Calculated properties

MACE-MPA-0 (machine-learned potential) gives Nb2PtNiSi2 (niobium platinum nickel silicide) (P21/m) a B_0 of 239 GPa. rev-vdW-DF2 predicts that cubic double perovskite BYNO (+1% biaxial strain in the (111) plane) has an energy relative to the unstrained structure of 2.497 meV atom⁻¹ and an avg. in-plane stress (+ = tension) of 2.574 GPa. PET-MAD-S 1.6 (machine-learned potential) predicts that Hg3SeTe2 (Imm2) has a cell volume per atom of 33.6 Å3/atom. PBE gives Ba2ZrPbO6 (barium zirconium lead oxide) (P4/mmm) a cell volume per atom of 15.6 Å3/atom. LAK predicts that CoNi2Al3 intermetallic (P2/m) has a density of states within about 0.4 eV of the Fermi energy of 0.557 states/eV per atom. PBE predicts that TiYAl2O6 (titanium yttrium aluminum oxide) (P4/mmm) has a density of states within about 0.2 eV of the Fermi energy of 0.252 states/eV per atom, a spin polarization around the Fermi energy of 99.91 % and a largest atomic spin magnetic moment of 0.967 Bohr magnetons. PBE predicts that Ba2LaNbO6 (Fm-3m) has a cell volume per atom of 16.7 Å3/atom. Experimentally, Ba2LaNbO6 (C2/m) has a volume of 16.10 Å³/atom (diffraction). PBEsol predicts that Ga4Al2P5As (Cm) (+2% biaxial strain in the (001) plane) has a reciprocal of the direction-averaged inverse hole effective mass of 0.282 m0, an energy relative to the unstrained structure of 7.381 meV atom⁻¹ and an avg. in-plane stress (+ = tension) of 2.884 GPa. SCC-DFTB (tight binding) predicts that Ag (silver) (C2/m) (+1.2% biaxial strain in the (001) plane) has a cell volume per atom of 19.3 Å3/atom. When unstrained Ag (Fm-3m) is measured, the volume is 16.87 Å³/atom (diffraction). PBE gives orthorhombic tridymite (SiO2) (C2221) (+1% biaxial strain in the (001) plane) an energy relative to the unstrained structure of 0.454 meV atom⁻¹ and an avg. in-plane stress (+ = tension) of 0.637 GPa. PBE gives Fe2Co2Pd3Ni intermetallic (P2/m) (+0.8% biaxial strain in the (001) plane) a density of states within about 0.2 eV of the Fermi energy of 0.930 states/eV per atom, a spin polarization around the Fermi energy of -69.81 %, a largest atomic spin magnetic moment of 2.968 Bohr magnetons, an energy relative to the unstrained structure of 1.804 meV atom⁻¹ and an avg. in-plane stress (+ = tension) of 2.785 GPa. PBE+D3(BJ) predicts that HfZrI8 (hafnium zirconium iodide) (P2) has an ε_s of 8.3. PBEsol gives ScIn3N4 (scandium indium nitride) (Cm) (+2.4% biaxial strain in the (001) plane) (remark: doubtful) a reciprocal of the direction-averaged inverse hole effective mass of 0.302 m0. MACE-MPA-0 (machine-learned potential) gives GaNbO4 (gallium niobate) (P-4m2) a cell volume per atom of 10.7 Å3/atom. Experimentally, GaNbO4 (C2) has a volume of 12.59 Å³/atom (diffraction). PBEsol predicts that PbFe2TiO6 (lead iron titanium oxide) (R3) (+1% biaxial strain in the (0001) plane) has a cell volume per atom of 11.4 Å3/atom. PBEsol gives Mg8S7Se (P3m1) a density ρ of 2.251 g/cc, an avg. NN distance r_NN of 2.452 Å, an a-axis lattice constant of 4.032 Å, a lattice parameter c of 26.08 Å and a mean bond length between the Mg site and its 4 nearest neighbours of 2.462 Å. RPBE gives InGaSe2 (indium gallium selenide) (P4/mmm) a cell volume per atom of 24.7 Å3/atom. r2SCAN gives Ba3P (P63/mcm) (at 4 GPa) a density of states within about 0.2 eV of the Fermi energy of 0.846 states/eV per atom. PBE predicts that zinc-blende GaP (F-43m) has a B_0 of 77 GPa. As measured, it has a bulk modulus of 89 GPa (cubic). PBE+U predicts that LiCr4Co3O12 (lithium chromium cobalt oxide) (Im-3) has an a-axis lattice constant of 7.345 Å. HSE06 gives GeSb2Te4 (GST124) (I-4m2) a calculated band gap E_g of 0.00 eV. PBE gives HfZrS4 (hafnium zirconium sulfide) (Pc) a cell volume per atom of 20.6 Å3/atom. LAK predicts that In3AlP4 (indium aluminum phosphide) (Pm) has an electron band mass of 0.15 m0. WC gives TiNbMoSi6 (titanium niobium molybdenum silicide) (P2) a density of states within about 0.2 eV of the Fermi energy of 0.337 states/eV per atom. PET-OMat-S (machine-learned potential) gives Tl (Im-3m) a Voigt–Reuss–Hill shear modulus of 3.59 GPa, a Young's modulus E in the Hill approximation of 10.29 GPa, an elastic tensor component C11 of 32.67 GPa, an elastic tensor component C12 of 23.07 GPa, an elastic tensor component C44 of 2.95 GPa and a Poisson's ratio ν_H in the Hill approximation of 0.435. In experiments on it, the C11 is 43 GPa (at 523 K, by inelastic neutron scattering), the C12 is 39 GPa (at 523 K, by inelastic neutron scattering) and the C44 is 12 GPa (at 523 K, by inelastic neutron scattering). In experiments on Tl (P63/mmc), the Young's modulus is 7.94 GPa (polycrystal, 298 K) and the Poisson's ratio is 0.45 (polycrystal, 295 K). In experiments on Tl (hexagonal, P63/mmc), the shear modulus is 2.8 GPa. SCAN predicts that Nb3TaCN2 (I4mm) (at 6 GPa) has a calculated band gap E_g of 0.00 eV. PBE0@PBE predicts that WMoS2Se2 (Pm) has a calculated direct band gap of 2.418 eV. Measurements on WMoS2Se2 (alloy, P63/mmc) find an optical gap of 1.74 eV (nanostructure, UV-Vis absorbance). PBE predicts that Pb2TiTaO6 (P4/mmm) has a cell volume per atom of 13.2 Å3/atom. PBEsol gives Bi2Pd intermetallic (I4/mmm) a density of states within about 0.2 eV of the Fermi energy of 0.398 states/eV per atom and a Fermi-surface average of v_F of 9.000 10⁵ m/s. rev-vdW-DF2 gives MoAs (I41md) a cell volume per atom of 16.6 Å3/atom. HSE06 gives Ga2AlAs3 (gallium aluminum arsenide) (P3m1) (+2.4% biaxial strain in the (0001) plane) a calculated band gap E_g of 1.09 eV. MACE-MPA-0 (machine-learned potential) predicts that Cs3BrI2 (P4/mmm) (+0.5% biaxial strain in the (001) plane) has a lowest ω_opt(Γ) (< 0 if imaginary) of 18.93 cm^-1.